Computed values

[DFT (PBE)] NbMn₂Al (Fm3̄m), ferromagnetic (111) planes stacked antiferromagnetically: density of states within about 0.4 eV of the Fermi level = 1.331 states/eV per atom, largest spin moment on one atom = 0.000 μB, energy relative to the ferromagnetic start = 115.2 meV per Mn atom
[PET-OMAD-S (machine-learned potential)] zinc-blende HgTe: longitudinal speed of sound in a polycrystal = 2.495 km/s, transverse speed of sound in a polycrystal = 1.052 km/s, elastic Debye temperature = 108.6 K; vs experiment: longitudinal speed of sound 2.76 km/s (298 K), Debye temperature 143 K (zincblende, T → 0 limit, from elastic constants, ultrasonic pulse superposition)
[DFT (PBE)] ZrTiN₂ (R3̄m), (0001) in-plane biaxial strain of +1%: density of states within about 0.2 eV of the Fermi level = 0.386 states/eV per atom
[DFT (PBE)] TaV (Cmmm): volume = 16.1 Å³ per atom
[Stillinger-Weber (force field)] Cd2SSe (Pm), -1.5% uniaxial strain along [100]: energy relative to the unstrained cell = 1.697 meV/atom, uniaxial stress, positive in tension = -1.389 GPa
[PBE+D3(BJ)] MoAsF (R3m), +2.25% uniaxial strain along [1-100]: volume = 16.1 Å³ per atom
[DFT (PBEsol)] WAs₂ (I4/mmm): formation energy = 0.19 eV per atom
[rigid-ion Morse (force field)] TiSiO₄ (Cmmm): lowest optical phonon at the zone centre (negative if imaginary) = 38.39 cm⁻¹
[DFT (r2SCAN)] SiO2 (C2): volume = 14.3 Å³ per atom; vs experiment: SiO2 (P3221): volume 12.56 Å³/atom (diffraction)
[hybrid DFT (HSE06)] W₂S₃Se (P2₁/m): calculated smallest direct gap = 1.876 eV
[SevenNet-0 (machine-learned potential)] ScInAl₂O₆ (R3), uniaxial strain ε = -4.5% along [0001]: energy relative to the unstrained cell = 12.75 meV/atom, uniaxial stress, positive in tension = -8.777 GPa
[r2SCAN+rVV10] MgSnS2 (P4/nmm): electron effective mass = 0.60 electron masses
[GW (G0W0@PBEsol)] SiGe (P6̄m2): calculated smallest direct gap = 1.004 eV
[SCAN] WSe3 (P-421m): formation energy = 0.02 eV per atom
[DFT (r2SCAN)] Cu2InGaO4 (C2/m), at 7.5 GPa: volume = 11.7 Å³ per atom
[DFT (PBEsol)] Ca₂ScNbO₆ (P4/mmm): formation energy = -3.06 eV per atom
[PBE+D3(BJ)] NaCl-type LaS, (001) in-plane biaxial strain of +2% (remark: without LO-TO splitting): highest zone-center phonon = 271 cm⁻¹
[DFT (PBE)] Nb₃CN₂ (Pmmn): longest distance from C to its first shell of neighbours = 2.215 Å
[MACE-MPA-0 (machine-learned potential)] Fe₃Co₂Ni (P4/mmm), (100) in-plane biaxial strain of +1%: energy relative to the unstrained cell = 1.339 meV/atom, mean in-plane stress, positive in tension = 1.882 GPa
[DFT (r2SCAN)] MnSb₂F₁₂, atomically thin sheet, in-plane uniaxial ε = +1.5%, ⊥ shortest lattice translation, other dimensions kept constant: largest spin moment on one atom = 4.262 μB, energy relative to the unstrained cell = 0.376 meV/atom, uniaxial stress, positive in tension = 0.480 N/m
[PET-MAD-S 1.6 (machine-learned potential)] InGaSb₂ (F4̄3m): formation energy = -0.21 eV per atom
[rev-vdW-DF2] Ge3C5 (Cm): volume = 12.7 Å³ per atom
[DFT (LDA)] L12 Fe₃Pd (Pm3̄m): density of states within about 0.2 eV of the Fermi level = 1.733 states/eV per atom, mean Fermi velocity = 2.548 10⁵ m/s, spin polarisation near the Fermi level = 33.08 %, largest spin moment on one atom = 1.784 μB
[DFT (PBE)] Sn2CdHgTe4 (Cm): electron effective mass = 0.20 electron masses
[GFN1-xTB (tight binding)] Ge₅Si₃ (Pmm2), uniaxial strain ε = -0.75% along [100]: volume = 23.4 Å³ per atom
[DFT (PBEsol)] Cs₃Cl₂Br (Immm), uniaxial strain ε = -2.4% along [100]: lowest optical phonon at the zone centre (negative if imaginary) = 40.20 cm⁻¹, mean electronic relative permittivity = 2.566, long-wavelength refractive index (mean over directions) = 1.602
[PET-OMAD-S (machine-learned potential)] ScPb₂BiS₆ (Fm3̄m): formation energy = -0.33 eV per atom
[DFT (PBEsol)] IrNi₂Si₆ (I4/mmm), at 4.5 GPa: volume = 13.4 Å³ per atom
[DFT (PBEsol)] La5N4P (C2/m): density of states within about 0.2 eV of the Fermi level = 0.111 states/eV per atom
[hybrid DFT (HSE06)] GeSe, atomically thin sheet, both in-plane lattice constants changed by +3%: calculated smallest direct gap = 1.794 eV
[DFT (PBEsol)] HfMoS4 (P-4m2), on the lattice of HfZrS4 (remark: doubtful): density of states within about 0.2 eV of the Fermi level = 0.202 states/eV per atom, spin polarisation near the Fermi level = 46.12 %
[optB88-vdW] LaLiH₂F₂ (R3m): calculated smallest direct gap = 2.736 eV